Within r2SCAN, KAlSi (space group P63/mmc) is found to have a mean atomic volume of 28.3 A^3/atom.
Within PET-MAD-S 1.6+D3(BJ) (machine-learned potential), BiSAt (space group P21/m) (remark: doubtful: it relaxed to a cell whose proportions differ from the given one's by over 8%) is found to have a mean atomic volume of 35.4 A^3/atom.
Ir3V (space group Pm-3m) was studied in PBEsol, where its mean atomic volume equals 13.7 A^3/atom. As measured, it has a volume of 13.83 Å³/atom (diffraction).
Within HSE06, Cu2LaMg (space group Fm-3m) (+1.2% biaxial strain in the (111) plane) is found to have a mean atomic volume of 21.0 A^3/atom.
Within r2SCAN+D3(BJ)-ATM, SnBaS3 (space group R-3c) is found to have a mean atomic volume of 25.1 A^3/atom.
Within HSE06, Cs3ClI2 (space group P-3m1) is found to have a mean atomic volume of 53.8 A^3/atom.
Cu2MgSe2 (space group P-3m1) was studied in r2SCAN, where its mean atomic volume equals 17.8 A^3/atom.
cubic Tl2SiF6 (space group Fm-3m) was studied in WC, where its mean atomic volume equals 15.8 A^3/atom.
Within PBEsol, Tl3Sr2BaS3Cl3 (space group Cm) (-2% biaxial strain in the (001) plane) is found to have a mean atomic volume of 30.3 A^3/atom.
HgCu (space group R-3m) was studied in PET-OMat-S (machine-learned potential), where its mean atomic volume equals 16.7 A^3/atom.
Within HSE03, GaZn2MgCa (space group I-4m2) is found to have a mean atomic volume of 21.0 A^3/atom.
Within PBEsol, GaBNSb (space group Pmc21) is found to have a mean atomic volume of 16.1 A^3/atom.
BiSbTe5 (space group Cm) (-3% uniaxial strain along [010]) was studied in r2SCAN+D3(BJ), where its mean atomic volume equals 37.4 A^3/atom.
Within PBEsol, ordered Zn0.25Mg0.75Se0.25S0.75 (space group Pmm2) is found to have a mean atomic volume of 22.5 A^3/atom.
Within vdW-DF-cx, Au2SnTe3 (space group Cmc21) (remark: doubtful: the cells may differ in a second way, such as a distortion that only some of them made, so their differences needn't come from the stated change) is found to have a mean atomic volume of 33.2 A^3/atom.
Within MACE-MPA-0 (machine-learned potential), ordered LiVSe0.5S2.5 (space group P1) is found to have a mean atomic volume of 23.9 A^3/atom.
Hf2PtTe6 (space group P-3m1) was studied in rVV10, where its mean atomic volume equals 30.0 A^3/atom.
Within HISS, AlRh2La2Si (space group P4mm) is found to have a mean atomic volume of 22.1 A^3/atom.
Within PBEsol, Al2NiPt (space group I-4m2) is found to have a mean atomic volume of 13.1 A^3/atom.
Within BEEF-vdW, Au5Sr (space group P6/mmm) is found to have a mean atomic volume of 22.7 A^3/atom. Experiment gives it a volume of 21.10 Å³/atom (diffraction).
Within optB88-vdW, AgPt2Sc (space group P4/mmm) is found to have a mean atomic volume of 17.2 A^3/atom.
Within rVV10, NiPSe3 (space group C2/m) (remark: not the ground state) is found to have a mean atomic volume of 22.0 A^3/atom.
Within mBEEF, TlFrBr2 (space group R-3m) is found to have a mean atomic volume of 45.7 A^3/atom.
Within LDA, ScRuRhGa (space group F-43m) is found to have a mean atomic volume of 14.2 A^3/atom.